We ran r²SCAN+rVV10 on neutral H_i in Fr3Cu3As2 (francium copper arsenide) in R-3m (supercell size: 32 atoms, reference: pure elements) (remark: doubtful: it includes the strain energy of another functional's geometry) and found that its defect formation energy is 1.20 eV. We ran DFT (r2SCAN) on a (11-20) slab of BaVF6 (barium vanadium fluoride) in R-3m (3.7 Å thick layer) and found that its electron affinity is 5.31 eV. When Y5Ir2 in P-1 is calculated with DFT-PBEsol, the density of states N(E) averaged over approximately EF ± 0.4 eV is 0.993 states/eV per atom. When intermetallic LaY3Hf3 in Amm2 is calculated with hybrid DFT (HSE06), the E_form is 0.18 eV atom⁻¹. When ScSe5 in Cmcm is calculated with r²SCAN+D3(BJ), the unit-cell edge length a is 3.533 Å, the length of lattice vector b is 14.29 Å, the lattice constant c is 12.22 Å, the theoretical density is 4.733 g/cc, the mean NN distance is 2.514 Å and the average layer spacing d_avg is 7.145 Å. We ran hybrid DFT (HSE06) on the intermetallic TiNb4(100) surface in C2/m (20.2 Å thick layer) (remark: doubtful: it includes the strain energy of another functional's geometry) and found that its surface energy per unit area is 2.54 J/m^2. We ran r²SCAN+SOC on the intermetallic Mg5In2Ga(100) surface in I4/mmm (11.1 Å thick layer) (remark: doubtful: it includes the strain energy of another functional's geometry) and found that its surface energy per unit area is 0.69 J/m^2. When Nb_Hf in ScHf2Co4Si4 (scandium hafnium cobalt silicide) in C2/m (substitution level 1/6) is calculated with PET-OMAD-S (machine-learned potential), the substitution energy is 0.42 eV. When ordered MoS1.25Te0.75 in Pm is calculated with GW (G0W0 from r²SCAN), the theoretical widest DOS gap near the Fermi level EF is 1.019 eV and the theoretical E_gap (HOMO-LUMO) is 1.019 eV. We ran PET-OMAD-S (machine-learned potential) on Pb_Ti in anti-CdI2-type Ti2O (substitution level 1/18) and found that its substitution energy is 3.24 eV. When a (101) film of V2Fe3Al (about 11 Å thick ({310} on the underlying cubic axes)) is calculated with PBEsol+DMFT, the maximum long-time d-shell magnetic moment in the paramagnetic phase is 1.328 μB, the instantaneous d-shell moment (maximum over sites) is 2.120 μB and the quasiparticle mass enhancement is 2.019. Measurements on undoped PbTe (rock salt, Fm-3m) find a band gap of 0.19 eV (4 K, earlier experiment). When Ru_Pb in B1 PbTe (substitution level 1/16) is calculated with hybrid DFT (HSE06), the theoretical widest DOS gap near the Fermi level EF is 1.089 eV and the theoretical E_gap (HOMO-LUMO) is 1.089 eV. When intermetallic Co2PtNi in P4/mmm is calculated with PBEsol+DMFT, the maximum long-time d-shell magnetic moment in the paramagnetic phase is 1.361 μB and the instantaneous d-shell moment (maximum over sites) is 1.809 μB. When As substituting for Sb (site 4 of 5) in Ga3Al3PSb5 in Pmm2 (1 in 10) is calculated with r²SCAN0, the theoretical widest DOS gap near the Fermi level EF is 1.806 eV and the theoretical E_gap (HOMO-LUMO) is 1.806 eV. When intermetallic Ti4VGa5 in P4/mmm is calculated with SevenNet-0 (machine-learned potential), the shear modulus (VRH average) is 31.69 GPa, the E_Hill is 88.18 GPa, the elastic modulus C11 is 146.1 GPa, the elastic modulus C12 is 121.0 GPa, the elastic modulus C13 is 124.5 GPa and the elastic modulus C33 is 211.2 GPa. We ran DFT (r2SCAN) on intermetallic Nb5Mo4 in I4/mmm and found that its E_form is -0.11 eV atom⁻¹.